First-principles data

| compound | symmetry | system | theory | remark | result | measured |
|---|---|---|---|---|---|---|
| Zr5S8 | R-3m | neutral S vacancy (4-fold site), 26-atom cell, Zr-rich | DFT-r2SCAN | - | defect formation enthalpy ΔH$_f$ 1.03 eV | - |
| Pb5CdSe3Te3 | Pmm2 | Au substituting for Pb (site 3 of 5), 1 in 10 | optPBE-vdW | doubtful: it includes the strain energy of another functional's geometry | energy of substitution 1.51 eV | - |
| PdSn$_4$ (1 0 0) surface | P4/nbm | 12.9 Å thick | DFT-HSE06 | - | density of states N(E) averaged over approximately E$_F$ ± 0.2 eV 0.441 states/eV per atom | - |
| In2Se5 | P1 | S substituting for Se (site 4 of 5), 1 in 20 | PET-OMAD-S+D3(BJ) (machine-learned potential) | - | energy of substitution -0.17 eV | - |
| La$_5$Ir$_2$Sb | Fmmm | - | DFT-HSE06 | - | density of states N(E) averaged over approximately E$_F$ ± 0.4 eV 0.722 states/eV per atom | - |
| Sc7CoBr12 | R-3 | Hf substituting for Sc (next to 5 Br and 1 Co), 7.14% Hf | DFT-HSE06 | - | calculated energy gap between occupied and unoccupied states 0.747 eV; total spin moment m$_s$ of the cell 1 Bohr magnetons; highest spin magnetic moment among all atomic sites 0.654 Bohr magnetons | - |
| KH$_2$N | P2$_1$2$_1$2 | neutral N self-interstitial (N$_\text{i}$), 32-atom simulation cell | DFT-HSE06 | - | calculated width of the largest electronic gap close to E$_F$ 2.892 eV; calculated energy gap between occupied and unoccupied states 2.892 eV; total spin moment m$_s$ of the cell 1 Bohr magnetons | - |
| Sc$_5$Rh$_6$Ga (0 0 1) surface | Immm | 20.0 Å thick | DFT-r2SCAN | - | density of states N(E) averaged over approximately E$_F$ ± 0.2 eV 0.461 states/eV per atom | - |
| Y$_3$PtPd$_2$In$_3$ (10-10) surface | P-62m | 13.1 Å thick | DFT-r2SCAN | - | vacuum work function 3.44 eV | - |
| Si5C | Cmc21 | O substituting for C, 1 in 6 | DFT-r2SCAN | - | density of states N(E) averaged over approximately E$_F$ ± 0.4 eV 0.080 states/eV per atom | - |
| β-cristobalite SiO$_2$ | I-42d | - | HSE06+BSE | - | E$_b$ (lowest direct exciton) 1.367 eV; 589 nm refractive index with excitonic contributions included 1.532 | SiO2 (quartz, P3121): refractive index = 1.544 (at 589 nm, birefringent); SiO2 (α-quartz, P3121): exciton binding energy = 0.6 eV (single crystal, approximate, absorption edge minus first exciton peak) |
| Ca$_2$NiSn$_2$ | C2/m | neutral Ni on the Sn site (Ni$_\text{Sn}$) (9-fold site), 30-atom simulation cell | BLYP | - | density of states N(E) averaged over approximately E$_F$ ± 0.4 eV 0.587 states/eV per atom | - |
| ZrTiSi | P4/nmm | (100) surface, 7.5 Å film | WC | doubtful: it includes the strain energy of another functional's geometry | surface energy γ 2.45 J/m2 | - |
| LaRhSn$_2$ | Cmcm | - | BEEF-vdW | - | density of states N(E) averaged over approximately E$_F$ ± 0.2 eV 0.513 states/eV per atom | - |
| Zr$_2$CuAl$_5$ | Pbam | - | DFT-PBEsol | - | density of states N(E) averaged over approximately E$_F$ ± 0.4 eV 0.270 states/eV per atom | - |
| In$_2$AsSb (1 0 1) surface | P4/nmm | 8.5 Å thick | DFT-r2SCAN | - | vacuum work function 4.12 eV | - |
| ScHf$_2$Zr$_4$Ti | P4/mmm | - | DFT-r2SCAN | - | density of states N(E) averaged over approximately E$_F$ ± 0.4 eV 1.400 states/eV per atom | - |
| La2BiO2 | I4/mmm | neutral Bi vacancy, 25-atom cell, from the pure elements | SCAN+rVV10 | doubtful: it includes the strain energy of another functional's geometry | defect formation enthalpy ΔH$_f$ 1.61 eV | - |
| MnCoNi$_2$ | P4/mmm | substitutional Fe on the Co site (Fe$_\text{Co}$), with 25% iron | vdW-DF2 | - | density of states N(E) averaged over approximately E$_F$ ± 0.4 eV 1.302 states/eV per atom; spin polarization around the Fermi energy 18.74 %; total spin moment m$_s$ of the cell 18.57 Bohr magnetons; highest spin magnetic moment among all atomic sites 2.519 Bohr magnetons | - |
| Sr2CuO3 | Immm | Br substituting for O (next to 1 Cu), 1 in 15 | DFT-r2SCAN | - | lattice parameter along the a axis 3.547 angstrom; unit-cell edge length b 4.004 angstrom; unit-cell parameter c 12.90 angstrom; d$_{avg}$ (doped site to nearest atom) 2.392 angstrom; volume change per atom 5.527 % | - |
| LaAuSTe | Pbcm | substitutional Br on the S site (Br$_\text{S}$), 1 in every 8 substituted | DFT-HSE06 | doubtful: it includes the strain energy of another functional's geometry | energy of substitution 0.90 eV | - |
| NiV$_2$O$_6$ | C2/c | - | DFT-r2SCAN | - | volume per atom 12.9 Å³ per atom | NiV2O6 (P-1): volume = 10.88 Å³/atom (diffraction) |
| HfVO4 | C2/m | - | r²SCAN+rVV10 | doubtful | hole conductivity effective mass (directional harmonic mean) 4.050 m_e | - |
| In$_2$Sn$_5$ | Immm | - | GAM | doubtful: it includes the strain energy of another functional's geometry | enthalpy of formation 0.08 eV atom⁻¹ | - |
| ScNiZn$_4$ | Pmma | substitutional Hf on the Sc site (Hf$_\text{Sc}$), 1 in every 4 substituted | DFT-PBEsol | - | density of states N(E) averaged over approximately E$_F$ ± 0.4 eV 0.477 states/eV per atom | - |
| V$_2$MoCr | P4/mmm | - | N12 | - | density of states N(E) averaged over approximately E$_F$ ± 0.4 eV 0.949 states/eV per atom | - |
| Fe$_5$AlSi$_4$ (1 0 1) surface | P4/mmm | 8.1 Å thick | PET-OMat-S (machine-learned potential) | - | surface energy γ 2.71 J/m2 | - |
| In$_5$AlAs$_6$ (10-10) surface | P31m | 6.4 Å thick | DFT-PBEsol | - | electron affinity (EA) 4.27 eV | - |
| InAl$_4$P$_4$Sb | Imm2 | - | DFT-HSE06 | - | calculated E$_{gap}$ 0.79 eV | - |
| Sc6Ru3Ir2 | Immm | - | MACE-MPA-0 (machine-learned potential) | - | isotropic aggregate V$_S$ 2.604 km s⁻¹; Debye temperature from elastic constants 331.4 K | - |
| KLi2LaI6 | R3 | - | MACE-MPA-0 (machine-learned potential) | - | bulk modulus B 13 GPa | - |
| GeSi$_7$ | P-4m2 | neutral Ge on the Si site (Ge$_\text{Si}$) (site 1 of 4), 64-atom cell, Ge-rich growth conditions | MACE-MPA-0 (machine-learned potential) | - | defect formation enthalpy ΔH$_f$ 0.05 eV | - |